DFT results

Sr5I2O12 in R-3 (no spin) was studied in DFT (PBE), where its cell volume per atom equals 15.1 Å³ per atom.
Within DFT (r2SCAN), alpha-tricalcium dinitride is found to have a formation energy per atom of -0.95 eV atom⁻¹. Experiment gives it a formation enthalpy of -436 kJ/mol (298 K).
Na<sub>3</sub>Co<sub>2</sub>SbO<sub>6</sub> in C2/m, monoclinic was studied in r2SCAN+U (remark: the magnetic order is undecided), where its maximum on-site magnetic moment equals 2.62 μ_B, its magnetization equals 0.53 T and its energy gain of the FM state over the most stable alternative spin configuration equals 0.0 meV per magnetic atom. When it is measured, the ordered moment is 1.79 μB (for Co, 1.5 K, neutron powder diffraction).
Within DFT (r2SCAN), NiAuTe<sub>4</sub> in P2/m, monoclinic is found to have a formation energy per atom of -0.13 eV atom⁻¹.
Within DFT (r2SCAN), NaLi<sub>2</sub>AlH<sub>6</sub> in C2/c, monoclinic is found to have a formation energy per atom of -0.31 eV atom⁻¹.
Within DFT (r2SCAN), Pr<sub>3</sub>ZnBi<sub>5</sub> in P6<sub>3</sub>/mcm, hexagonal is found to have a density ρ of 9.48 g/cm^3 and a D(E<sub>F</sub>) of 0.602 per eV per atom.
Within HSEsol, Tl2GeTe3 in C2/m is found to have a net magnetic moment μ of 0.00 μ_B/atom.
EuAlO2F in P4/mmm was studied in DFT (r2SCAN), where its theoretical band-gap energy equals 0.31 eV.
BaBiCuS<sub>3</sub> in Cmcm, orthorhombic was studied in r2SCAN+rVV10, where its shear modulus G equals 27 GPa and its Young's modulus of elasticity equals 69 GPa.
NaCuSe in P4/nmm, tetragonal was studied in optB86b-vdW, where its theoretical band-gap energy equals 0.09 eV.
Na2Sr(O2)2 in I-42d was studied in DFT (r2SCAN), where its density ρ equals 3.20 g/cm^3 and its cohesive energy per atom equals 3.70 eV atom⁻¹.
RbPdCrF<sub>6</sub> in F-43m, cubic (element: Cr) was studied in r2SCAN+U+V (U and V by linear response), where its maximum local magnetic moment (r2SCAN+U+V) equals 2.48 μ_B.